Task: estimate the EAM (force field) result for TiNi<sub>2</sub> (#227) (under uniaxial strain of -1.6% in the [001] direction) (remark: without LO-TO splitting).
Answer: highest optical phonon frequency at Γ 408 cm^-1

Task: estimate the r2SCAN+D3(BJ) result for AcAgOSe (#129) ((110) in-plane biaxial strain of +1%).
Answer: theoretical E<sub>g</sub> (direct) 1.487 eV

Task: estimate the DFT (PBEsol) result for NaH<sub>3</sub>N<sub>3</sub>C<sub>3</sub>O<sub>3</sub>Cl (#160) ((0001) in-plane biaxial strain of -1.5%) (remark: without LO-TO splitting).
Answer: highest optical phonon frequency at Γ 3099 cm^-1

Task: estimate the DFT (PBEsol) result for TeSeO<sub>6</sub> (#148) (SL with (m, n) = (1, 1)) (remark: doubtful).
Answer: average high-frequency dielectric constant 6.462, Tr(κ<sub>L</sub>)/3 at 300 K 42.16 W/m·K, κ<sub>ph</sub>(300 K) perpendicular to the c axis 36.81 W/m·K, lattice thermal conductivity κ<sub>L</sub> along c at 300 K 52.85 W/m·K, average lattice thermal conductivity of the isotopically pure crystal at 300 K 43.25 W/m·K and directionally averaged long-wavelength refractive index 2.542

Q: What does r2SCAN+rVV10 give for chalcopyrite CuInSe2 (I-42d) (+1.6% biaxial strain in the (110) plane)?
A: The average volume per atom is 24.6 Å³ per atom.
In the lab, unstrained CuInSe2 (I-42d) shows a volume of 24.29 Å³/atom (diffraction).

Task: estimate the AM05 result for ScRhZnCd<sub>3</sub> (#160) (remark: doubtful: the cell and its end members may not have kept one structure).
Answer: mixing energy relative to ScRhZn<sub>4</sub> and ScRhCd<sub>4</sub> in the F-43m structure 32.28 meV atom⁻¹

Q: What does DFT (PBEsol) give for Ca<sub>3</sub>Se<sub>2</sub>Te (#164)?
A: The Debye temperature from elastic constants is 301.0 K.

Q: What does AM05 give for TlHBr (#71) (remark: doubtful)?
A: The effective mass of electrons is 0.57 m₀.

Task: estimate the HSE06+BSE result for Ge<sub>3</sub>HfO<sub>8</sub> (#10).
Answer: index of refraction at 589 nm (excitons included) 2.061

Task: estimate the r2SCAN meta-GGA result for Lu<sub>2</sub>HfN<sub>3</sub> (#164).
Answer: enthalpy of formation -2.06 eV per atom

Task: estimate the mBEEF result for D019 YMg<sub>3</sub>.
Answer: enthalpy of formation -0.09 eV per atom

Q: What does PET-OMat-S (machine-learned potential) give for Ga<sub>2</sub>Al<sub>5</sub>P<sub>4</sub>As<sub>3</sub> (#160)?
A: The single-crystal elastic constant C44 is 38.15 GPa, the ν (Hill average) is 0.252, the empirically estimated Vickers hardness is 6.536 GPa, the longitudinal sound velocity v<sub>l</sub> (polycrystalline) is 6.237 km/s, the polycrystalline transverse sound velocity is 3.590 km/s and the Debye temperature from elastic constants is 423.6 K.

Task: estimate the HISS result for ordered Cd<sub>0.4</sub>Mg<sub>0.6</sub>S<sub>0.4</sub>Te<sub>0.6</sub> (#160).
Answer: theoretical electronic band gap 1.83 eV

Task: estimate the DFT (PBEsol) result for Lu<sub>3</sub>InC<sub>2</sub>F<sub>4</sub> (#8) (remark: without LO-TO splitting).
Answer: highest optical phonon frequency at Γ 595 cm^-1

Task: estimate the DFT (PBEsol) result for BaBiPO<sub>6</sub> (#149).
Answer: lowest zone-centre optic mode frequency (negative when imaginary) 92.62 cm^-1, average high-frequency dielectric constant 4.442, directionally averaged long-wavelength refractive index 2.108 and n<sub>e</sub> − n<sub>o</sub> -0.423

Task: estimate the OFR2 result for SrMg<sub>2</sub>S<sub>3</sub> (#164).
Answer: average volume per atom 20.1 Å³ per atom

Q: What does DFT-LDA give for In<sub>2</sub>Al<sub>4</sub>N<sub>5</sub>As (#8)?
A: The average DOS within approximately ±0.4 eV of the Fermi level is 0.046 states/eV per atom.

Q: What does DFT (PBEsol) give for K2MgGeSe4 (I-42m)?
A: The average high-frequency dielectric constant is 5.481, the directionally averaged long-wavelength refractive index is 2.341 and the n<sub>e</sub> − n<sub>o</sub> is 0.189.

Task: estimate the HSE06 hybrid DFT result for β-Nb<sub>2</sub>N.
Answer: average DOS within approximately ±0.2 eV of the Fermi level 0.302 states/eV per atom

Task: estimate the DFT (PBEsol) result for FeCoAl<sub>2</sub> (#225) (remark: without LO-TO splitting).
Answer: highest optical phonon frequency at Γ 371 cm^-1

Q: What does HSE06 hybrid DFT give for CrB-type YGe ((001) in-plane biaxial strain of -1.6%)?
A: The average DOS within approximately ±0.2 eV of the Fermi level is 0.411 states/eV per atom, the Fermi-surface average of v<sub>F</sub> is 5.579 10⁵ m/s, the energy relative to the unstrained structure is 7.245 meV atom⁻¹ and the average in-plane normal stress (+ tensile, − compressive) is -3.321 GPa.

Q: What does B1WC give for Ga3AlN4 (I-42m) (-4.5% uniaxial strain along [001], other dimensions held)?
A: The theoretical E<sub>g</sub> (direct) is 3.781 eV.
Experimentally, Ga3AlN4 (alloy, P63mc) has a band gap of 3.95 eV (film, 106 nm, 300 K, spectroscopic ellipsometry).

Q: What does r2SCAN+D3(BJ) give for TeAsCl (#186) (under uniaxial strain of +1.2% in the [1-100] direction)?
A: The lowest zone-centre optic mode frequency (negative when imaginary) is 24.48 cm^-1.

Q: What does DFT (PBEsol) give for TiNbP<sub>2</sub> (#164)?
A: The single-crystal elastic constant C13 is 156.4 GPa, the single-crystal elastic constant C33 is 317.9 GPa, the single-crystal elastic constant C44 is 182.9 GPa, the polarization-averaged intraband plasma energy is 3.914 eV, the c-axis Drude plasma frequency is 3.917 eV and the directionally averaged resistivity–mean free path product is 12.17 10⁻¹⁶ Ω m².